Compound; Space group; Case; Theory; Remark; Result; measured
ordered Ga0.375Al0.625Sb; No. 81; -; r2SCAN+rVV10; -; "G 33 GPa; elastic modulus 83 GPa"; -
Sc6N5F; No. 12; -; r2SCAN; -; "G 139 GPa; elastic modulus 333 GPa"; -
anti-bixbyite magnesium nitride; -; -; r2SCAN; -; "electron effective mass in the lightest direction 0.22 m0; m*e along the heaviest axis 0.22 m0; splitting between the lowest and next conduction bands at the conduction band minimum 1.08 eV; smallest vertical gap to the next band up among states near the conduction band edge 1.03 eV; energy separation between the CBM and the opposite-spin conduction band edge 0.00 eV; minimum eigenvalue of the hole effective-mass tensor 4.39 m0"; -
(0001) Ta2Nb2C3As2 surface; No. 164; -; r2SCAN; on (0001), next to As; "kinetic barrier to dissociative adsorption of H2O gas with the r2SCAN meta-GGA 1.49 eV; ΔE‡_diss(H2O*, r²SCAN) 1.68 eV; energy of the H2O dissociation transition state with the r2SCAN functional 1.49 eV; EFS(H2O dissociation, adjacent fragments, r²SCAN) 1.36 eV"; -
Ho3CuGeS7; P63; (10-10) surface; r2SCAN; -; surface energy per unit area 0.68 J/m²; -
Ti3TaO3N; P-62m; -; r2SCAN; -; enthalpy of formation -2.42 eV/atom; -
NaZr8TaC8Sb2; No. 156; -; r2SCAN; -; "D_calc 7.06 g/cc; signed distance to the hull of all other phases (positive above) 27 meV per atom; cohesion energy 6.92 eV/atom; electronic density of states at the Fermi level N(EF) 0.29 per eV per atom"; -
irarsite (IrAsS); No. 198; -; HSE06; -; calculated minimum direct band gap 2.91 eV; -
BiGaF8; No. 12; -; HSE06+D3; -; "calculated minimum direct band gap 3.81 eV; calculated band gap with SOC 3.85 eV; D_calc 5.17 g/cc; signed distance to the hull of all other phases (positive above) 87 meV per atom"; -
HfTi2ZnGa6Al2; Pmmm; -; r2SCAN; -; calculated VBM–CBM gap 0.00 eV; -
(0 1 1) Pb16PtZr16O47 surface; No. 1; -; r2SCAN; perhaps lowered by a distortion; surface energy per unit area 0.83 J/m²; -
(1 1 1) L12 NiPt3 surface; -; -; RPA, on RPBE's structures; -; hydrogen adsorption energy in the random phase approximation -0.42 eV; -
Pd5Sb; Cmmm; -; r2SCAN; -; net magnetic moment μ 0.00 μB/atom; -
MgZr3N4; Pm-3m; -; r2SCAN; -; enthalpy of formation -1.81 eV/atom; -
Mn4VN5; No. 194; -; r2SCAN; -; volume per atom 9.0 Å3/atom; -
CdBe3Se4; No. 121; -; r2SCAN+rVV10; -; enthalpy of formation -0.84 eV/atom; -
Nb13O33; No. 5; -; r2SCAN; -; net magnetic moment μ 0.02 μB/atom; -
CuMo2N3; No. 187; -; r2SCAN; -; "G 96 GPa; elastic modulus 259 GPa"; -
Sc6Ge7Br14Cl18; No. 143; -; r2SCAN+rVV10; -; enthalpy of formation -1.58 eV/atom; -
ordered W0.5Mo0.5O3; No. 2; -; r2SCAN; -; enthalpy of formation -2.19 eV/atom; -
(0 1 0) CrB-type nickel monoboride surface; -; non-spin-polarized; RPBE; -; surface energy per unit area 1.59 J/m²; -
Cu7Sn6Bi3; No. 166; -; r2SCAN+rVV10; -; "Wulff-averaged surface energy 0.72 J/m²; Wulff area fraction of the main facet family 39 %; Wulff shape flatness 1.78; elongation of the Wulff shape 1; degree of sphericity of the equilibrium crystal habit 0.89; formation energy E_f of 5 nm NPs 0.167 eV/atom"; -
orthorhombic lanthanum gallate; No. 62; -; r2SCAN+rVV10; -; volume per atom 11.8 Å3/atom; volume 11.78 Å³/atom (diffraction)
Ag8Mn7ThF48; No. 1; -; r2SCAN+U; -; "G 13 GPa; elastic modulus 34 GPa"; -